First-principles data

SevenNet-l3i5 (machine-learned potential) run on Zr3TiAs4 [P3m1] finished: formation enthalpy = -1.08 eV atom⁻¹
HSE12s+SOC run on orthorhombic Au5CaSi2 [Immm], under uniaxial strain of -1% in the [010] direction finished: computed energy band gap = 0.00 eV
BEEF-vdW run on orthorhombic VNb3 [Cmcm], under uniaxial strain of -3% in the [001] direction finished: N(E) within ~0.2 eV of E_F = 1.589 states/eV per atom, strain energy E_s = 7.652 meV atom⁻¹, tension-positive uniaxial stress = -4.157 GPa
DFT (r2SCAN) run on monoclinic ordered PbS0.5Te0.5 [C2/m] finished: computed energy band gap = 0.89 eV
BEEF-vdW run on tetragonal CuNi2Ir3 [P4mm] finished: formation enthalpy = 0.10 eV atom⁻¹
r²SCAN+rVV10 run on alpha-GeSe, under uniaxial strain of -1.5% in the [010] direction finished: maximum distance from Se to its first-shell neighbors = 2.560 angstrom, average transverse strain = 0.839 %
PET-OMat-S (machine-learned potential) run on tetragonal Cu2Ag7 [I4/mmm] finished: volume = 16.5 Å3/atom
DFT-PBEsol run on tetragonal SnMg2Te4 [I-42m] (remark: without LO-TO splitting) finished: highest optical phonon frequency at Γ = 260 cm-1
mBEEF run on MgLa2CoCd [P4/mmm] finished: N(E) within ~0.2 eV of E_F = 0.817 states/eV per atom
DFT (r2SCAN) run on monoclinic Rb2AsGeH [P21/m] finished: crystallographic density D_x = 3.722 g/cc, average nearest-neighbor distance = 2.294 angstrom, lattice parameter a = 6.713 angstrom, lattice constant b = 4.006 angstrom, lattice parameter c = 10.80 angstrom, angle β between the conventional lattice vectors a and c = 101.1 °
DFT-PBEsol run on cubic CoPtMnGe [F-43m] (remark: without LO-TO splitting) finished: highest optical phonon frequency at Γ = 232 cm-1
PBEsol+DMFT run on orthorhombic Ir5V [Cmmm] finished: largest local d moment surviving at long times in the paramagnet = 0.083 μ_B, maximum short-time (τ = 0) d-shell moment = 1.799 μ_B, quasi-particle mass in units of the bare band mass = 1.036
OFR2 run on hexagonal PbTe [P63mc] (remark: doubtful: the gap is so narrow that the bands may be crossed or inverted) finished: computed energy band gap = 0.10 eV [experiment: PbTe (phase not stated): band gap 0.29 eV (300 K, thermal band gap)]
DFT (r2SCAN) run on monoclinic Y2C3N6 [C2/m], under uniaxial strain of +1% in the [010] direction finished: effective mass of electrons = 0.80 m_0
r²SCAN+D4 run on 87R-SiC, +2.4% (0001) biaxial strain, out-of-plane dimension fixed finished: strain energy E_s = 22.31 meV atom⁻¹, average in-plane normal stress (+ tensile, − compressive) = 13.76 GPa
DFT (r2SCAN) run on tetragonal Pt2Ag7 [I4/mmm] finished: computed energy band gap = 0.00 eV
optPBE-vdW run on rhombohedral NdNaO2 [R-3m], P = 9 GPa (remark: doubtful: the cells may be in different spin or electronic states, so their differences needn't come from the stated change) finished: maximum local spin moment = 2.828 μ_B
rev-vdW-DF2 run on tetragonal Bi4Ge3O12 [I4/mmm], under uniaxial strain of +4.5% in the [110] direction finished: volume = 12.3 Å3/atom [experiment: unstrained Bi4Ge3O12 (I-43d): volume 15.22 Å³/atom (diffraction)]
HSEsol run on NaVF3 [Imma] finished: total magnetic moment per atom = 0.60 μ_B/atom
rVV10 run on monoclinic C13H10N4S5 [C2], P = 1 GPa finished: volume = 11.5 Å3/atom
SCAN run on trigonal NiCo6Ge2Si2 [P3m1] finished: total magnetic moment per atom = 0.61 μ_B/atom
PET-OMat-S (machine-learned potential) run on Tl2SnCl6 [Fm-3m], +1.5% biaxial strain in the (001) plane finished: strain energy E_s = 0.597 meV atom⁻¹, average in-plane normal stress (+ tensile, − compressive) = 0.210 GPa
DFT-PBEsol run on tetragonal Hf3Ba4O10 [I4/mmm] finished: effective mass of electrons = 0.49 m_0
LAK run on Ba2CoCuN [P4/mmm] finished: N(E) within ~0.2 eV of E_F = 0.456 states/eV per atom